First-principles data

## P2WO8 (space group #58)
DFT-PBE results
remark: doubtful
hole eff. mass (directional harmonic avg.): 4.410 m_e

## ZrSiC2 (space group #156)
GLLB-SC results
hole eff. mass (directional harmonic avg.): 0.761 m_e

## In6Al2P7As (space group #156), on the lattice of Ga6Al2P7As
r2SCAN+rVV10 results
hole eff. mass (directional harmonic avg.): 0.357 m_e

## ordered InSe0.5S0.5 (space group #31)
mBJ results
hole eff. mass (directional harmonic avg.): 0.686 m_e

## CaPbZrTiO6 (space group Amm2)
DFT (LDA) results
remark: doubtful
hole eff. mass (directional harmonic avg.): 4.850 m_e

## ScCu2AlO4 (space group P-3m1)
DFT-PBEsol results
remark: doubtful
hole eff. mass (directional harmonic avg.): 1.553 m_e

## 3R-molybdenum disulfide (space group #160), +0.5% biaxial strain in the (0001) plane
PBE+D3(BJ) results
hole eff. mass (directional harmonic avg.): 0.658 m_e
strain energy Es: 0.640 meV/atom
half-trace of the in-plane stress tensor (compression negative): 1.391 GPa
measured: unstrained MoS2 (2H, P63/mmc): hole mass 0.8 m_e (in the basal plane, 20 K, ARPES)

## YSc2InN4 (space group #10)
DFT (r2SCAN) results
hole eff. mass (directional harmonic avg.): 0.437 m_e

## Zn2Cd4SeTe5 (space group Pmm2)
DFT-PBEsol results
hole eff. mass (directional harmonic avg.): 0.145 m_e
arithmetic mean of the Voigt and Reuss shear moduli: 16.94 GPa
VRH-averaged elastic modulus E: 45.27 GPa
Poisson's ratio (Hill): 0.336
longitudinal sound velocity vl (polycrystalline): 3.444 km s⁻¹

## CdZnPt2F12 (space group #2), -4.5% biaxial strain in the (001) plane, other dimensions held
DFT-PBE results
remark: doubtful
hole eff. mass (directional harmonic avg.): 3.236 m_e

## ScIn2GaN4 (space group Cm), -1% biaxial strain in the (001) plane
DFT (LDA) results
remark: doubtful
hole eff. mass (directional harmonic avg.): 1.110 m_e

## cubic potassium hexabromotellurate
DFT (r2SCAN) results
hole eff. mass (directional harmonic avg.): 1.494 m_e

## cinnabar (HgS) (space group P3221)
DFT (LDA) results
hole eff. mass (directional harmonic avg.): 1.200 m_e
arithmetic mean of the Voigt and Reuss shear moduli: 18.66 GPa
VRH-averaged elastic modulus E: 48.36 GPa
elastic tensor component C11: 60.48 GPa
elastic tensor component C12: 20.52 GPa
measured: C11 35 GPa (α, 300 K), C12 7.02 GPa (α (cinnabar), single crystal, constant electric field)

## La3Ti2N3O4 (space group #119), at 12 GPa
DFT (LDA) results
hole eff. mass (directional harmonic avg.): 0.532 m_e

## ordered Ga0.5Al1.5O3 (space group #8)
DFT-PBE results
hole eff. mass (directional harmonic avg.): 4.327 m_e

## Hf2ZrTiO8 (space group #160)
DFT-PBE results
hole eff. mass (directional harmonic avg.): 0.739 m_e

## Sn2Ge2Se5S3, sheet, -1.2% biaxial strain in its plane
DFT-PBE results
hole eff. mass (directional harmonic avg.): 0.343 m_e

## KLaHf2O6 (space group #38)
DFT-PBEsol results
hole eff. mass (directional harmonic avg.): 1.329 m_e

## W2MoO9 (space group Cmmm), -1.5% uniaxial strain along [010]
vdW-DF2 results
remark: doubtful: the gap is so narrow that the bands may be inverted
hole eff. mass (directional harmonic avg.): 1.946 m_e

## ordered GaP0.75As0.25 (space group #8), +3% uniaxial strain along [010]
DFT-PBE results
hole eff. mass (directional harmonic avg.): 0.161 m_e
strain energy Es: 6.886 meV/atom
axial stress under uniaxial loading (tensile positive): 3.455 GPa

## MgTiO3 (space group P4mm)
DFT (LDA) results
remark: doubtful
hole eff. mass (directional harmonic avg.): 1.422 m_e

## HfZrGe2O8 (space group #3), +3.38% shear strain between [010] and [001]
DFT (r2SCAN) results
hole eff. mass (directional harmonic avg.): 1.701 m_e
strain energy Es: 2.228 meV/atom
shear stress τ: 1.930 GPa

## Cs2NaGaCl6 (space group #123)
DFT-PBEsol results
hole eff. mass (directional harmonic avg.): 1.692 m_e

## Sb2AsPSe8, two-dimensional crystal
r2SCAN+D4 results
hole eff. mass (directional harmonic avg.): 0.154 m_e

## RbZn2BO3H2 (space group #155)
DFT (r2SCAN) results
remark: doubtful
hole eff. mass (directional harmonic avg.): 3.383 m_e

## cadmium hafnate (space group #12)
DFT (r2SCAN) results
hole eff. mass (directional harmonic avg.): 1.569 m_e

## AlNO4 (space group P3121), +3% shear strain between [0001] and [1-100]
DFT (r2SCAN) results
remark: doubtful
hole eff. mass (directional harmonic avg.): 6.033 m_e

## InGaS3 (space group #148)
DFT-PBE results
remark: doubtful: the gap is so narrow that the bands may be inverted
hole eff. mass (directional harmonic avg.): 0.643 m_e

## yttrium orthoaluminate (space group #156)
DFT (r2SCAN) results
hole eff. mass (directional harmonic avg.): 1.334 m_e

## In2GaAl2P5 (space group #8)
DFT (LDA) results
hole eff. mass (directional harmonic avg.): 0.226 m_e

## Mg2SnSiN4 (space group C2), +2.4% biaxial strain in the (001) plane
DFT (r2SCAN) results
hole eff. mass (directional harmonic avg.): 4.314 m_e
strain energy Es: 12.01 meV/atom
half-trace of the in-plane stress tensor (compression negative): 6.613 GPa

## K2Sn2PSb (space group #156)
DFT-PBEsol results
remark: doubtful: the gap is so narrow that the bands may be inverted
hole eff. mass (directional harmonic avg.): 0.213 m_e